Computed values

Ga4P3N (P-43m) was studied in DFT (r2SCAN) (remark: doubtful: it includes the strain energy of another functional's geometry), where its formation energy equals -0.4 eV atom⁻¹.

WVC (Pmn21) was studied in PET-OMAD-S (machine-learned potential), where its formation energy equals -0.4 eV atom⁻¹.

Within DFT (PBEsol), Cu3TaSeS3 (R3m) is found to have a formation energy of -0.6 eV atom⁻¹.

Within rSCAN, a sheet of SnZrS4 (P2/m) (1 layer) (remark: doubtful: it includes the strain energy of another functional's geometry) is found to have a formation energy of -1.1 eV atom⁻¹.

Ta6CN5 (Amm2) was studied in DFT (PBE), where its formation energy equals -1.0 eV atom⁻¹.

Within DFT (PBE), Sr2NF (R-3m) is found to have a formation energy of -1.8 eV atom⁻¹.

Within PBE+D3(BJ), ordered Mg0.6Zn0.4O (C2/m) (remark: doubtful: it includes the strain energy of another functional's geometry) is found to have a formation energy of -2.2 eV atom⁻¹.

Within DFT (PBE), ordered LiZnAs0.75P0.25 (P-43m) is found to have a formation energy of -0.5 eV atom⁻¹.

Tl3AsSeS2 (Cm) was studied in DFT (PBE), where its formation energy equals -0.3 eV atom⁻¹.

rock-salt MnO (Fm-3m) was studied in DFT (PBEsol) (remark: not the ground state; doubtful), where its formation energy equals -1.2 eV atom⁻¹. In the lab, it shows a formation enthalpy of -1.996 eV/atom (powder, tabulated thermochemical value).

Within MACE-MPA-0 (machine-learned potential), InAl2P2As (P3m1) is found to have a formation energy of -0.4 eV atom⁻¹.

ordered W0.75Mo0.25Se1.5Te0.5 (Pm) was studied in DFT (PBE) (remark: doubtful: it includes the strain energy of another functional's geometry), where its formation energy equals -0.4 eV atom⁻¹.

Within SCAN, Al3BiO6 (R3) is found to have a formation energy of -2.7 eV atom⁻¹.

Within r2SCAN+D4, LaOBiTe2 (P4/nmm) (remark: doubtful: it includes the strain energy of another functional's geometry) is found to have a formation energy of -1.7 eV atom⁻¹.

A sheet of MoTaSe4 (Cm) (1 layer) was studied in DFT-LDA (remark: doubtful: it includes the strain energy of another functional's geometry), where its formation energy equals -0.7 eV atom⁻¹.

Within DFT (r2SCAN), SrTeO3 (P21/m) (remark: doubtful: it includes the strain energy of another functional's geometry) is found to have a formation energy of -2.1 eV atom⁻¹.

A sheet of ordered HfSSe0.5Te0.5 (Pm) (1 layer) was studied in DFT-LDA (remark: doubtful: it includes the strain energy of another functional's geometry), where its formation energy equals -1.3 eV atom⁻¹.

Within DFT (PBE), Ba3Cd2Sb4 (C2/m) is found to have a formation energy of -0.8 eV atom⁻¹.

Within DFT (PBEsol), RuGe (Pm-3m) is found to have a formation energy of -0.3 eV atom⁻¹.

Within optB86b-vdW, ordered In0.5Ga0.25Al0.25Sb (I-42m) is found to have a formation energy of -0.1 eV atom⁻¹.

Cs2KGaCl6 (F-43m) was studied in DFT (PBEsol), where its formation energy equals -1.7 eV atom⁻¹.

Cs6InAs3 (P21/m) was studied in DFT (PBE), where its formation energy equals -0.4 eV atom⁻¹.

Mn2FeNi (P4mm) was studied in PET-OMat-S (machine-learned potential), where its formation energy equals 0.0 eV atom⁻¹.

Au2AgCa3PSb2 (Pm) was studied in WC (remark: doubtful: it includes the strain energy of another functional's geometry), where its formation energy equals -0.8 eV atom⁻¹.